Calculated properties

[LDA] zinc silicon nitride in P2_1/c, biaxially strained by -0.5% in the (001) plane (remark: doubtful): hole mass (harmonic mean over directions) = 1.892 m_e
[GW (G0W0@LDA)] MoSeTe in P-3m1, biaxially strained by -2.4% in the (0001) plane (remark: doubtful): calculated band gap = 0.82 eV
[r²SCAN] MoZrC2 in P4/mmm, constrained to the TaMoC2 lattice: bulk modulus = 371 GPa
[PBE] CrWSiN in Pmm2, constrained to the WMoSiN lattice: density of states within about 0.2 eV of the Fermi level = 0.524 states/eV per atom, mean Fermi velocity = 2.560 10⁵ m/s, spin polarisation near the Fermi level = 2.96 %, largest spin moment on one atom = 1.050 μB
[r²SCAN] Cd3HgZn2S6 in Cm, -1.2% uniaxial strain along [100]: longest distance from S to its first shell of neighbours = 2.588 Å, mean transverse strain = 0.454 %
[rev-vdW-DF2] ordered MoSSe0.5Te0.5 in P3m1, biaxially strained by -3% in the (0001) plane: energy relative to the unstrained cell = 27.13 meV/atom, mean in-plane stress, positive in tension = -7.420 GPa
[PBE] TiLa2MgO6 in P2_1/c, P = 3 GPa: mean electron effective mass = 2.17 electron masses
[PBEsol] CdSnO3 in C2/m, +2.4% biaxial strain in the (100) plane (remark: doubtful): hole mass (harmonic mean over directions) = 2.622 m_e
[r²SCAN] Sn8Pd3Au5 in P-3m1, biaxially strained by +1.5% in the (0001) plane: density of states within about 0.4 eV of the Fermi level = 0.382 states/eV per atom, energy relative to the unstrained cell = 4.237 meV/atom, mean in-plane stress, positive in tension = 2.027 GPa
[r²SCAN] Sn3Cu2Ag10Sb in Pm, -1.6% strain applied along the [010] axis: lattice constant a = 6.067 Å, lattice constant b = 4.632 Å, lattice constant c = 10.34 Å, density = 9.624 g/cm³, mean distance to the nearest neighbour = 2.863 Å, shortest distance from Sn to its first shell of neighbours = 2.823 Å
[PBE] tetragonal monostrontium ruthenate in I4/mcm (remark: doubtful): largest spin moment on one atom = 0.995 μB [experiment: SrRuO3 (Pnma): ordered moment = 1.4 μB (for Ru, neutron powder diffraction)]
[PBEsol] ordered AlP0.875As0.125 in Cm, +2% biaxial strain parallel to (010), zero out-of-plane strain (remark: doubtful): hole mass (harmonic mean over directions) = 0.370 m_e
[PBE] ordered Ga0.5Al0.5N in P-6m2: mean electron effective mass = 0.20 electron masses
[B3LYP+D3(BJ)-ATM] HfTiO4 in C2/m, +4.5% biaxial strain in the (001) plane, other dimensions held: calculated smallest direct gap = 5.068 eV
[PET-OMat-S+D3(BJ) (machine-learned potential)] ordered InTe0.25Se0.5S0.25 in P3m1: shear modulus (Hill average) = 14.07 GPa, Young's modulus (Hill average) = 36.28 GPa, elastic constant C11 = 60.83 GPa, elastic constant C12 = 22.64 GPa, elastic constant C13 = 14.22 GPa, elastic constant C33 = 41.08 GPa
[SevenNet-0 (machine-learned potential)] ordered Zr0.5Hf0.5Se2 in P4/mmm: formation energy = -1.16 eV per atom